Calculated properties

According to r2SCAN with spin–orbit coupling, YAgHfS4 (No. 74) has an electronic band gap at the r2SCAN+SOC level of 1.07 eV.

According to r2SCAN with spin–orbit coupling, SrAgBr2Cl (No. 11) has an electronic band gap at the r2SCAN+SOC level of 2.74 eV.

According to r2SCAN with spin–orbit coupling, C28H12F4I2N2 (No. 2) has an electronic band gap at the r2SCAN+SOC level of 1.73 eV.

According to r2SCAN with spin–orbit coupling, KSe3 (No. 5) has an electronic band gap at the r2SCAN+SOC level of 0.63 eV.

According to r2SCAN with spin–orbit coupling, ZnBeS2 (No. 26) has an electronic band gap at the r2SCAN+SOC level of 3.70 eV.

According to r2SCAN with spin–orbit coupling, layered perovskite BaLa4Ti4O15 has an electronic band gap at the r2SCAN+SOC level of 3.09 eV. As measured, BaLa4Ti4O15 (P-3c1) has a band gap of 3.85 eV (powder, diffuse reflectance onset).

At the r2SCAN with spin–orbit coupling level, Ag6V2O5(AsO4)2 (No. 15) shows an electronic band gap at the r2SCAN+SOC level of 1.45 eV.

According to r2SCAN with spin–orbit coupling, AgAl(SeO4)2 (No. 12) has an electronic band gap at the r2SCAN+SOC level of 2.33 eV.

At the r2SCAN with spin–orbit coupling level, Ba2YPaO6 (C2/m) shows an electronic band gap at the r2SCAN+SOC level of 3.60 eV.

According to r2SCAN with spin–orbit coupling, Rb2CdSnO4 (No. 82) has an electronic band gap at the r2SCAN+SOC level of 2.23 eV.

According to r2SCAN with spin–orbit coupling, Na2TeCl6 (R-3) has an electronic band gap at the r2SCAN+SOC level of 2.97 eV.

According to r2SCAN with spin–orbit coupling, Ga2TiO5 (P21) has an electronic band gap at the r2SCAN+SOC level of 3.59 eV.

According to r2SCAN with spin–orbit coupling, CsCd4P3 (No. 123) has an electronic band gap at the r2SCAN+SOC level of 0.80 eV.

According to r2SCAN with spin–orbit coupling, Cs2KLuF6 (No. 87) has an electronic band gap at the r2SCAN+SOC level of 5.72 eV.

At the r2SCAN with spin–orbit coupling level, Ba2SeS6 (P-1) shows an electronic band gap at the r2SCAN+SOC level of 1.30 eV.

At the r2SCAN with spin–orbit coupling level, Ba6RhP2I3 (No. 12) shows an electronic band gap at the r2SCAN+SOC level of 1.77 eV.